PBE+SOC run on Nb (Im-3m, cubic) finished: mean atomic volume = 18 Å^3/atom; vs experiment: volume 17.98 Å³/atom (diffraction)
GGA-PBEsol run on AgSn3 (P-6m2) finished: mean atomic volume = 24 Å^3/atom